{"formula": "D022 Ni3Ta", "sg": "I4/mmm", "xc": "r2SCAN", "volume-normalised absorption cross-section of a small spherical particle in water over 400–700 nm [μm²/μm³]": 7.2, "volume-normalised absorption cross-section of a small spherical particle in water over 700–1350 nm [μm²/μm³]": 3.3}
{"formula": "LaMnNiP2", "sg": "I-4m2", "xc": "r2SCAN + SOC", "magnetocrystalline anisotropy coefficient [MJ/m³]": -1.00, "magnetocrystalline energy [meV per magnetic atom]": -0.54, "μ₀M_spin [T]": 0.54}
{"formula": "WPd2Pt", "sg": "P4mm", "xc": "r2SCAN", "average imaginary part of the interband relative permittivity (800–2500 nm)": 43}
{"formula": "Ir5PdTi6", "sg": "C2/m", "xc": "r2SCAN", "elastic constant C44 [GPa]": 88.1, "elastic constant C55 [GPa]": 88.8, "elastic constant C66 [GPa]": 71.2, "elastic constant C15 [GPa]": -10.9, "elastic constant C25 [GPa]": 19.0, "elastic constant C35 [GPa]": -8.0}
{"formula": "TiPd6In", "sg": "P4/mmm", "xc": "r2SCAN", "modulus of rigidity [GPa]": 66.1, "Young's modulus [GPa]": 176, "Poisson's ratio σ": 0.33, "D_calc [g cm⁻³]": 10.8, "K [GPa]": 175, "universal anisotropy index A^U": 0.87}
{"formula": "C24H40N2Si2", "sg": "P-1", "xc": "r2SCAN+rVV10", "conduction-band effective mass [m_e]": 8.60}
{"formula": "PtSn2Y", "sg": "Cmcm", "xc": "r2SCAN", "nearest-neighbour Pt–Sn distance [Å]": 2.56, "nearest-neighbour Y–Pt distance [Å]": 3.36}
{"formula": "Ag2MgMnO4", "sg": "P2/m", "xc": "r2SCAN+U", "effective mass of holes in the b direction [m_e]": 0.55, "hole effective mass at 4° from [101] [m_e]": 1.8, "hole effective mass at 8° from [10−1] [m_e]": 3.6}
{"formula": "ScRh2B3", "sg": "Cmcm", "xc": "r2SCAN", "interband imaginary permittivity ε″ at 0.5 eV": 38, "interband imaginary permittivity ε″ at 0.75 eV": 32, "interband imaginary permittivity ε″ at 1 eV": 23, "interband imaginary permittivity ε″ at 1.25 eV": 19, "interband imaginary permittivity ε″ at 1.5 eV": 19, "interband imaginary permittivity ε″ at 2 eV": 21}
{"formula": "GdHTe", "sg": "P-6m2", "xc": "r2SCAN", "energy separation to the next valence band of the same spin [eV]": 0.27}
{"formula": "Bi7Nb3O18", "sg": "P1", "xc": "r2SCAN", "electron effective mass mn* (density of states) [m_e]": 4.5, "Nc at room temperature [cm⁻³]": 2.4e+20, "energy separation between the two lowest conduction bands [eV]": 0.29, "hole effective mass [m_e]": 7.6, "DOS effective mass m*_DOS (holes) [m_e]": 6.2, "effective valence band density of states (300 K) [cm⁻³]": 3.9e+20}
{"formula": "LaRb3Se6Tb2", "sg": "C2/m", "xc": "r2SCAN+rVV10 shifted to the HSE06 gap", "remark": "4f levels left out", "photon energy hν at the 1 per micron onset of direct absorption [eV]": 3.36, "calculated E_onset − Eg [eV]": 0.56, "photon energy hν at the 10 per micron onset of direct absorption [eV]": 3.49, "589 nm absorption coefficient due to k-conserving transitions [per μm]": 0.00, "limiting efficiency of a 0.5-micrometre-thick solar cell based on the direct absorption spectrum [%]": 1.7}
{"formula": "cubic rubidium cadmium trifluoride", "sg": "Pm-3m", "xc": "r2SCAN", "elastic constant C11 [GPa]": 125, "elastic constant C12 [GPa]": 36.2, "elastic constant C44 [GPa]": 18.4, "experiment": "C11 109.6 GPa, C12 37.3 GPa, C44 20.4 GPa"}
{"formula": "Pd2Rh3Ti4", "sg": "C2/m", "xc": "r2SCAN", "average imaginary part of the interband relative permittivity (800–2500 nm)": 47}
{"formula": "Mg2NiPd", "sg": "P4/mmm", "xc": "r2SCAN", "wavelength of the reflectance dip [nm]": 460, "reflectivity at the dip wavelength [%]": 51}
{"formula": "C8H6BrIN2O3", "sg": "P-1", "xc": "r2SCAN+rVV10", "abs(CQ) for Br [MHz]": 619, "highest nuclear quadrupole resonance frequency of bromine [MHz]": 311}